Crystal, Symmetry, Case, Theory, Remark, Result, measured
GaBP2, P3m1, -, MACE-MPA-0 (machine-learned potential), -, "elastic stiffness constant C44 45.62 GPa; Voigt-Reuss-Hill Poisson ratio ν_VRH 0.288; Vickers hardness (empirical model) 6.974 GPa; polycrystalline longitudinal sound velocity 6.420 km s⁻¹; speed of sound (shear waves, polycrystal) 3.504 km s⁻¹; elastic Debye temperature θ_D 464.4 K", -
rhombohedral LiNbO3, R3c, -, PW91, -, "elastic stiffness constant C44 31.33 GPa; Voigt-Reuss-Hill Poisson ratio ν_VRH 0.319; polycrystalline longitudinal sound velocity 5.927 km s⁻¹; speed of sound (shear waves, polycrystal) 3.056 km s⁻¹; elastic Debye temperature θ_D 458.9 K", "C44 60.1 GPa (trigonal, single crystal, 293 K, ultrasonic), Poisson's ratio 0.25, longitudinal speed of sound 7.36 km/s (thickness mode of piezoelectric plate), transverse speed of sound 3.57 km/s, Debye temperature 560 K (hexagonal, single crystal)"
TiSi3C4(11-20) surface, P3m1, film thickness 7.8 Å, r²SCAN+rVV10, doubtful: it includes the strain energy of another functional's geometry, surface energy per unit area 2.59 J/m2, -
hexagonal Na3Sb, P63/mmc, -, DFT-PBEsol, -, cell volume per atom 28.8 Å^3/atom, volume 29.48 Å³/atom (diffraction)
NbSSe, P6_3mc, "atomically thin sheet, 1-layer slab", PBE+D3(BJ), -, formation energy from the elements -0.89 eV per atom, -
HfSn2TeS4Se, -, sheet, DFT-PBEsol, -, DOS within ~0.4 eV of E_F 0.164 states/eV per atom; mixing energy relative to isostructural HfSn2S5Se and HfSn2Te5Se sheets 3.435 meV/atom, -
WGeSi, -, "(001) film, about 12 Å thick ({110} on the underlying tetragonal axes)", DFT-PBEsol, -, DOS within ~0.2 eV of E_F 0.631 states/eV per atom, -
SnMoS2Se2, P3m1, "Sb_{Sn}, substituted fraction x = 1/4", PBE+D3(BJ), -, energy of substitution 0.42 eV, -
ordered Mg0.5Zn0.5Cl2, C2/m, -, DFT (LDA), -, lowest ω_opt(Γ) (< 0 if imaginary) 96.42 cm⁻¹, -
HfZr2S2Se4, P3m1, "P substituting for Se (site 3 of 4), 1 in 16", PET-MAD-S 1.6+D3(BJ) (machine-learned potential), -, energy of substitution 2.13 eV, -
NbWS3Se, P3m1, "As_{Se}, x_As = 25%", PBE+D3(BJ), -, unit-cell edge length a 3.263 Å; length of lattice vector c 12.04 Å; mean distance between the dopant and its 3 nearest neighbours 2.563 Å; relative variation of the volume per atom -0.607 %, -
Cr23C6-type Co23B6, -, "Fe_{Co} (next to 4 Co), substituted fraction x = 1/23", DFT-PBEsol, -, DOS within ~0.4 eV of E_F 1.068 states/eV per atom; spin polarization around the Fermi energy -47.88 %; net spin magnetisation per cell 27.48 Bohr magnetons; maximum local spin moment 2.737 Bohr magnetons, -
wurtzite MgTe(10-10) surface, -, film thickness 11.9 Å, MACE-MPA-0 (machine-learned potential), -, surface energy per unit area 0.28 J/m2, -
HgPBr, Cm, -, PBE+D3(BJ), -, bulk elastic modulus 28 GPa, -
ordered Si0.75Ge0.25(010) surface, Cc, 6.7 Å film with H-terminated surfaces, DFT-PBE, -, surface energy referenced to the bulk and molecular H2 0.110 J/m2, -
Sn3PbSeS3, P4/mmm, -, DFT-PBE, -, formation energy from the elements -0.42 eV per atom, -
VMn7C2, P4/mmm, -, DFT (LDA), doubtful, ρ 7.532 g/cm3; mean nearest-neighbour distance 1.989 Å; unit-cell edge length a 5.183 Å; length of lattice vector c 3.772 Å; average distance between C and its 6 nearest neighbours 1.850 Å, -
GeSc2Se2Te2, Imm2, "(010) surface, 8.5 Å film", PET-MAD-S 1.6 (machine-learned potential), -, surface energy per unit area 0.29 J/m2, -
TiMo3Al2C2, P3m1, "P_{C} (next to 3 Mo and 3 Ti), substituted fraction x = 1/8", DFT-PBEsol, -, unit-cell edge length a 3.048 Å; length of lattice vector c 13.39 Å; mean distance between the dopant and its 6 nearest neighbours 2.259 Å; relative variation of the volume per atom 2.781 %, -
PdTe2(001) surface, Pa-3, film thickness 10.2 Å, DFT-PBE, -, calculated band gap 0.00 eV, "bulk PdTe2 (C6, P-3m1): band gap 0 eV (a metal, no gap)"
α-LaC2(001) surface, -, film thickness 13.1 Å, r²SCAN+D3(BJ), -, workfunction 3.85 eV, -
ordered Zn0.5Cd0.5Se, P-4m2, -, DFT-HSE06, doubtful: it includes the strain energy of another functional's geometry, "E_mix (ref. ZnSe and CdSe, both P4/nmm) 59.29 meV/atom", -
ordered Hf0.25Zr0.75PtGe, P-43m, -, PET-OMat-S (machine-learned potential), -, formation energy from the elements -1.00 eV per atom, -
HfGeSi4N8, Pm, -, MACE-MPA-0 (machine-learned potential), -, cell volume per atom 11.9 Å^3/atom, -